Computed values

Task: estimate the mBEEF result for a neutral Pd vacancy (next to 8 Pd and 4 Sn) in CrPd6Sn (space group P4/mmm) (32-atom cell, from the pure elements) (remark: doubtful: it includes the strain energy of another functional's geometry).
Answer: E_f 0.85 eV

Task: estimate the r²SCAN+D3(BJ)+SOC result for monoclinic BaCuScSe3 (space group P21/m) (remark: doubtful: it includes the strain energy of another functional's geometry).
Answer: ΔH_f -1.72 eV per atom

Task: estimate the HISS result for a (101) film of W2Cr (about 12 Å thick ({310} on the underlying cubic axes), with Si for the outermost W).
Answer: WF 4.74 eV

Task: estimate the DFT (LDA) result for tetragonal AgCrTi2 (space group P4/mmm).
Answer: mean density of states in a window of roughly ±0.2 eV centred on E_F 0.963 states/eV per atom and Fermi velocity averaged over the Fermi surface 2.981 10⁵ m/s

Q: What does DFT (r2SCAN) give for rhombohedral CoIn4 (space group R-3m)?
A: The mean density of states in a window of roughly ±0.4 eV centred on E_F is 0.438 states/eV per atom.

Q: What does hybrid DFT (HSE06) give for tetragonal AgFeZr4 (space group P4/mcc) (remark: doubtful: it includes the strain energy of another functional's geometry)?
A: The ΔH_f is 0.15 eV per atom.

Task: estimate the PET-OMat-S (machine-learned potential) result for the point defect Si_{Ga} (site 2 of 2) in monoclinic Al3As6BGa2 (space group Pm) (1 in every 4 substituted).
Answer: energy of substitution 0.99 eV

Task: estimate the GFN1-xTB (tight binding) result for Ag4CdHgBr8 (space group Amm2).
Answer: B_0 9 GPa

Task: estimate the DFT (LDA) result for the (101) face of tetragonal Ir4RuY5 (space group P4/mmm) (13.3 Å thick layer).
Answer: theoretical band gap 0.00 eV

Task: estimate the DFT (r2SCAN) result for monoclinic As4P4Sc3Y5 (space group C2/m).
Answer: average bond length from As to its 6 closest atoms 2.816 Å and average bond length from P to its 6 closest atoms 2.815 Å

Q: What does DFT (r2SCAN) give for monoclinic AlPd2Pt (space group C2/m)?
A: The mass per unit volume is 12.40 g/cm^3, the average nearest-neighbour interatomic distance is 2.726 Å and the average bond length from Al to its 12 closest atoms is 2.741 Å.

Task: estimate the DFT (LDA) result for monoclinic HgS3Zn2 (space group P21) (remark: doubtful: it includes the strain energy of another functional's geometry).
Answer: ΔH_f -0.68 eV per atom

Q: What does DFT (LDA) give for rhombohedral CuS6Sc5Se2 (space group R3m) (remark: doubtful: it includes the strain energy of another functional's geometry)?
A: The ΔH_f is -1.81 eV per atom.

In the lab, TiSe2 (1T, normal (undistorted) phase, P-3m1) shows a band gap of 0.08 eV (single crystal, ARPES).
Task: estimate the DFT (r2SCAN) result for orthorhombic titanium(IV) selenide (TiSe2) (space group Pca21).
Answer: theoretical band gap 0.31 eV

Task: estimate the PET-MAD-S 1.6 (machine-learned potential) result for the (100) surface of RbNa2TaSe4 (space group I-42m) (11.3 Å film).
Answer: specific surface energy 0.23 J/m²

Q: What does hybrid DFT (HSE06) give for the (100) surface of Zr3Nb2N5 (space group C2/m) (9.2 Å film)?
A: The WF is 4.41 eV.

Task: estimate the DFT (r2SCAN) result for the neutral point defect v_{Pt} in tetragonal Cu6Pt (space group I4/mmm) (supercell size: 35 atoms).
Answer: mean density of states in a window of roughly ±0.4 eV centred on E_F 0.336 states/eV per atom

Task: estimate the WC result for orthorhombic ordered InTe0.5S0.5 (space group Pmn21).
Answer: theoretical band gap 0.48 eV

Task: estimate the HSE06+D3(BJ) result for a neutral Se interstitial in HfZr3Se6Te2 (space group P3m1) (36-atom cell).
Answer: mean density of states in a window of roughly ±0.4 eV centred on E_F 0.169 states/eV per atom

Q: What does HISS give for the (110) face of orthorhombic MgTe3Zn2 (space group C2221) (5.9 Å thick layer)?
A: The theoretical smallest valence-to-conduction band gap at the same k-point is 3.412 eV.

Q: What does hybrid DFT (HSE06) give for monoclinic Mg5S3SeTe (space group Cm)?
A: The energy relative to the composition-weighted average of Mg5Se4Te and Mg5S4Te in their I4/m forms is 4.143 meV per atom.

Task: estimate the BEEF-vdW result for the neutral point defect v_{Zn} in tetragonal AgZn2Zr3 (space group P4/mmm) (supercell size: 24 atoms, reference: pure elements) (remark: doubtful: it includes the strain energy of another functional's geometry).
Answer: E_f 1.68 eV

Task: estimate the DFT (r2SCAN) result for tetragonal CuIr2Ta (space group I4/mmm).
Answer: mean density of states in a window of roughly ±0.2 eV centred on E_F 0.478 states/eV per atom and Fermi velocity averaged over the Fermi surface 5.697 10⁵ m/s

Q: What does DFT (PBEsol) give for the (11-20) face of rhombohedral Ca2Ga2LaZn2 (space group R-3m) (8.8 Å thick layer)?
A: The specific surface energy is 1.05 J/m².

Task: estimate the DFT (r2SCAN) result for orthorhombic Ge4TiW (space group F222).
Answer: lattice parameter a 4.884 Å, lattice parameter b 8.713 Å, c-axis lattice parameter 8.734 Å, mass per unit volume 9.332 g/cm^3, average nearest-neighbour interatomic distance 2.582 Å and minimum nearest-neighbour distance 2.560 Å

Task: estimate the hybrid DFT (HSE06) result for the point defect Al_{Zn} (next to 1 Ge and 4 Zn) in orthorhombic Ge3Sr2Zn5 (space group Cmm2) (1 in every 15 substituted) (remark: doubtful).
Answer: energy of substitution -0.06 eV

Q: What does BEEF-vdW give for a film, in (0001) orientation, of Mg4PdZn2 (around 7 Å in thickness, indices relative to the ordered structure's axes, outermost Mg exchanged for In) (remark: doubtful)?
A: The WF is 4.45 eV.

Task: estimate the HISS result for the (100) face of monoclinic Pt5Sn (space group C2/m) (12.5 Å thick layer).
Answer: theoretical band gap 0.00 eV

Task: estimate the PET-OMat-S (machine-learned potential) result for the (010) face of orthorhombic BeS2Zn (space group Pmn21) (21.7 Å thick layer).
Answer: specific surface energy 0.47 J/m²

Q: What does DFT (LDA) give for the neutral point defect v_{Ba} in monoclinic Ba2In2Zn3 (space group C2/m) (supercell size: 28 atoms, reference: pure elements) (remark: doubtful: it includes the strain energy of another functional's geometry)?
A: The E_f is 3.18 eV.

Task: estimate the DFT (PBEsol) result for the neutral point defect v_{Y} in tetragonal AgLaYZn (space group P4mm) (supercell size: 32 atoms).
Answer: mean density of states in a window of roughly ±0.4 eV centred on E_F 0.906 states/eV per atom

Task: estimate the DFT (PBEsol) result for a film, in (100) orientation, of CoIr2Ni (around 7 angstroms thick, outermost cobalt swapped out for ruthenium).
Answer: magnetic moment per atom 0.19 μ_B/atom